DFT-r2SCAN predicts that a neutral La interstitial in LaAgCuGe2 (I-4m2) (25-atom cell) has a density of electronic states g(E) within roughly 0.4 eV on either side of the Fermi level of 0.299 states/eV per atom. PET-MAD-S 1.6 (machine-learned potential) gives Zn3Ta2NbF18 (Immm) (remark: doubtful: the cell and its end members may not have kept one structure) an energy relative to the composition-weighted average of ZnNbF6 and ZnTaF6 in their Fm-3m forms of -5.760 meV/atom. r2SCAN+rVV10 gives Mn2FePtNi4 (Cmmm) a density of electronic states g(E) within roughly 0.4 eV on either side of the Fermi level of 0.514 states/eV per atom, an electron spin polarization in an energy window around E_F of -33.95 %, a largest single-site spin moment (m_max) of 3.725 μB and an energy relative to the composition-weighted average of Mn3PtNi4 and Fe3PtNi4 in their Cmmm forms of 5.863 meV/atom. DFT-HSE06 predicts that a (110)-oriented slab of Zr3Ti2Zn (~9 Å thick, outermost Ti replaced by Mn) has a WF of 3.55 eV. LAK predicts that a selenium-on-tellurium substitution (site 2 of 3) in Sc5Te8 (C2/m) (substituted fraction x = 1/16) (remark: doubtful: it includes the strain energy of another functional's geometry) has a substitutional energy of -0.84 eV. N12 predicts that the (110) surface of Y5Te (P4/mmm) (5.4 Å film) has a density of electronic states g(E) within roughly 0.2 eV on either side of the Fermi level of 1.535 states/eV per atom. r2SCAN+D3(BJ)-ATM+SOC predicts that a neutral Pd vacancy in Ba8Pd3Cu (R-3m) (24-atom cell) has a density of electronic states g(E) within roughly 0.4 eV on either side of the Fermi level of 0.855 states/eV per atom. rMS-RPBEl predicts that I substituting for Se in chalcopyrite CuBSe2 (I-42d) (1 in 16) (remark: doubtful) has a calculated largest gap near E_F of 0.745 eV. DFT-r2SCAN gives Ba3Ga5 (P63/mmc) a density of electronic states g(E) within roughly 0.4 eV on either side of the Fermi level of 0.407 states/eV per atom. DFT (LDA) gives a neutral selenium vacancy (next to 1 Sn and 2 Zr) in Hf2ZrSn2Se10 (P-1) (30-site supercell, all Δμ = 0 relative to the elemental phases) (remark: doubtful: it includes the strain energy of another functional's geometry) a formation energy E_f of 1.29 eV. AM05+U gives a magnesium-on-lithium substitution in Li2VGeO5 (P4/nmm) (25% Mg doping) a net spin magnetisation per cell of 3 μB and a largest single-site spin moment (m_max) of 1.521 μB. DFT-HSE06 predicts that Ca3PCl3 (Pm-3m) has a volume of 26.5 Å^3/atom. Experiment gives Ca3PCl3 (Pm-3m) a volume of 26.22 Å³/atom (diffraction). DFT-PBEsol predicts that a silver-on-nickel substitution (site 3 of 4) in Ti2MoNi9 (P4/mmm) (substituted fraction x = 1/36) has a substitutional energy of 1.81 eV. r2SCAN+rVV10+SOC gives the Zr3RuRh2(10-10) surface (P-3m1) (4.0 Å thick film) a density of electronic states g(E) within roughly 0.2 eV on either side of the Fermi level of 0.811 states/eV per atom. DFT-r2SCAN predicts that a tin-on-hafnium substitution in Y2HfN3 (P-3m1) (substituted fraction x = 1/4) has a density of electronic states g(E) within roughly 0.4 eV on either side of the Fermi level of 0.220 states/eV per atom. r2SCAN+rVV10 gives Li substituting for Cu (next to 8 In and 2 Ni) in NiAgCu2In8 (C222) (1 in 6) a density of electronic states g(E) within roughly 0.4 eV on either side of the Fermi level of 0.374 states/eV per atom.